Computed values

lithium niobium oxide (LiNb24O24) in Pm-3m, non-spin-polarized; r2SCAN meta-GGA; volume 12.3 Å³ per atom
BaSr2Be6Al3As9 in P63; r2SCAN meta-GGA; volume 20.6 Å³ per atom
strontium vanadium oxide (Sr3VO5) in I4/mcm; r²SCAN+U; volume 14.2 Å³ per atom
TiPt6In intermetallic in Fm-3m; r2SCAN meta-GGA; volume 15.7 Å³ per atom
2H-CoCuO2; r²SCAN+U; volume 9.8 Å³ per atom [lab value: CoCuO2 (R-3m): volume = 10.05 Å³/atom (diffraction)]
Cr2SnSe5 in C2/m; r²SCAN+rVV10; volume 22.0 Å³ per atom
BiOS in P2; r²SCAN+rVV10; volume 19.6 Å³ per atom
copper ruthenium oxide (Cu2RuO4) in P41; r2SCAN meta-GGA; volume 10.7 Å³ per atom
lanthanum bismuth oxide (LaBi3O6) in Cm; r²SCAN+rVV10; volume 17.7 Å³ per atom
wurtzite MgSe in P63mc; r²SCAN+rVV10; volume 26.1 Å³ per atom
bismuth copper sulfide (Bi2Cu4S5) in R-3m; r2SCAN meta-GGA; volume 19.2 Å³ per atom
calcium ruthenium selenide (CaRu2Se5) in Cmc21; r2SCAN meta-GGA; volume 20.2 Å³ per atom
BiAlO3 in P212121, no spin; r2SCAN meta-GGA; volume 14.8 Å³ per atom
strontium aluminum zirconium oxide (SrAl2ZrO6) in C2/c; r2SCAN meta-GGA; volume 12.8 Å³ per atom
Fe5Ni5Si6 in Amm2; DFT (PBEsol); volume 10.9 Å³ per atom
bismuth scandium telluride (BiScTe3) in Fddd; r²SCAN+rVV10; volume 33.8 Å³ per atom
yttrium nickel titanium sulfide (YNiTiS5) in P3; r²SCAN+rVV10; volume 19.9 Å³ per atom
FLiMnMoO4 in C2/c; r2SCAN meta-GGA; volume 13.6 Å³ per atom
tantalum manganese boride (Ta8MnB18) in R-3m; r2SCAN meta-GGA; volume 9.1 Å³ per atom
titanium chromium germanide (TiCrGe) in Pnma; r2SCAN meta-GGA; volume 15.2 Å³ per atom
lanthanum nickel boride (LaNiB) in P63/mmc; r2SCAN meta-GGA; volume 16.6 Å³ per atom
CoSi in C2/m; r2SCAN meta-GGA; volume 11.5 Å³ per atom
yttrium silver nickel oxide (Y2AgNiO5) in Pna21; r²SCAN+U; volume 13.7 Å³ per atom
zirconium platinum antimonide (Zr2PtSb4) in P21/m; r²SCAN+rVV10; volume 22.9 Å³ per atom